Simulation summary

- ordered Sn0.5Ge0.25Si0.25 (space group P-4m2), biaxially strained by +3.6% in the (001) plane: GGA-PBEsol elastic constant C44 42.25 GPa, energy relative to the unstrained cell 19.05 meV/atom, mean in-plane stress, positive in tension 2.962 GPa, Poisson's ratio (Hill average) 0.215, longitudinal speed of sound in a polycrystal 4.327 km/s, transverse speed of sound in a polycrystal 2.607 km/s
- NiAgRu2 (space group I4/mmm): PET-OMat-S (machine-learned potential) elastic constant C44 85.21 GPa, Poisson's ratio (Hill average) 0.367, longitudinal speed of sound in a polycrystal 5.104 km/s, transverse speed of sound in a polycrystal 2.337 km/s, elastic Debye temperature 325.9 K
- Cd3Se2Te (space group P-3m1): PET-OMAD-S (machine-learned potential) elastic constant C44 32.23 GPa, Poisson's ratio (Hill average) 0.325, longitudinal speed of sound in a polycrystal 3.617 km/s, transverse speed of sound in a polycrystal 1.840 km/s, elastic Debye temperature 213.3 K
- B2 YAu (space group Pm-3m): r²SCAN elastic constant C44 34.80 GPa, Drude plasma energy (mean over directions) 5.524 eV, resistivity times mean free path, ρλ (mean over directions) 12.27 10⁻¹⁶ Ω m², Poisson's ratio (Hill average) 0.346, longitudinal speed of sound in a polycrystal 3.664 km/s, transverse speed of sound in a polycrystal 1.776 km/s
- AlNbRu2 (space group P4/mmm): MACE-MPA-0 (machine-learned potential) elastic constant C44 107.3 GPa, Poisson's ratio (Hill average) 0.304, longitudinal speed of sound in a polycrystal 6.846 km/s, transverse speed of sound in a polycrystal 3.631 km/s, elastic Debye temperature 490.4 K
- MoSiAs (space group P4/nmm): PET-MAD-S 1.6 (machine-learned potential) elastic constant C44 126.4 GPa, Poisson's ratio (Hill average) 0.233, longitudinal speed of sound in a polycrystal 6.416 km/s, transverse speed of sound in a polycrystal 3.785 km/s, elastic Debye temperature 505.1 K
- IrCu (space group P4/mmm): MACE-MPA-0 (machine-learned potential) elastic constant C44 110.7 GPa, Poisson's ratio (Hill average) 0.363, longitudinal speed of sound in a polycrystal 4.369 km/s, transverse speed of sound in a polycrystal 2.027 km/s, elastic Debye temperature 286.9 K
- defect chalcopyrite ZnGa2Te4 (space group I-4): GGA-PBEsol elastic constant C44 29.07 GPa, highest zone-centre vibration of the computed cell 213.9 cm⁻¹, Poisson's ratio (Hill average) 0.243, longitudinal speed of sound in a polycrystal 3.329 km/s, transverse speed of sound in a polycrystal 1.939 km/s, elastic Debye temperature 207.1 K
- LiMgPdCd (space group F-43m): GGA-PBEsol elastic constant C44 52.87 GPa, Poisson's ratio (Hill average) 0.340
- ordered Ge0.75Si0.25 (space group P-4m2), [001] axis strained uniaxially by +3%: GGA-PBEsol elastic constant C44 61.68 GPa, energy relative to the unstrained cell 6.223 meV/atom, uniaxial stress, positive in tension 3.097 GPa, Poisson's ratio (Hill average) 0.201, longitudinal speed of sound in a polycrystal 5.520 km/s, transverse speed of sound in a polycrystal 3.378 km/s
- Ti2CuAg (space group P4/mmm): EAM (force field) elastic constant C44 58.77 GPa, Poisson's ratio (Hill average) 0.364, longitudinal speed of sound in a polycrystal 4.772 km/s, transverse speed of sound in a polycrystal 2.205 km/s, elastic Debye temperature 291.6 K
- purple gold (space group Fm-3m), in the unit cell of PtAl2: GGA-PBE elastic constant C44 51.98 GPa, Poisson's ratio (Hill average) 0.365, longitudinal speed of sound in a polycrystal 4.905 km/s, transverse speed of sound in a polycrystal 2.260 km/s, elastic Debye temperature 292.0 K [lab value: unstrained AuAl2 (CaF2 type, Fm-3m): Debye temperature 297 K (calorimetric, from 1.4-4.2 K heat capacity, low-temperature calorimetry)]
- Li2AuSn (space group F-43m), pressure: 16 GPa: GGA-PBEsol elastic constant C44 69.17 GPa, Poisson's ratio (Hill average) 0.382
- TaNiSi (space group F-43m): GGA-PBEsol elastic constant C44 80.47 GPa, Poisson's ratio (Hill average) 0.328, longitudinal speed of sound in a polycrystal 5.529 km/s, transverse speed of sound in a polycrystal 2.799 km/s, elastic Debye temperature 381.1 K
- AgAl3 (space group P-6m2): PET-OMAD-S (machine-learned potential) elastic constant C44 20.95 GPa, Poisson's ratio (Hill average) 0.377, longitudinal speed of sound in a polycrystal 5.099 km/s, transverse speed of sound in a polycrystal 2.269 km/s, elastic Debye temperature 301.0 K
- AlB2-type magnesium diboride (space group P6/mmm): PET-OMAD-S (machine-learned potential) elastic constant C44 67.91 GPa, Poisson's ratio (Hill average) 0.185, longitudinal speed of sound in a polycrystal 10.84 km/s, transverse speed of sound in a polycrystal 6.740 km/s, elastic Debye temperature 1045 K [lab value: Poisson's ratio 0.183 (ceramic, resonant ultrasound spectroscopy), Debye temperature 965 K (polycrystal, calorimetric)]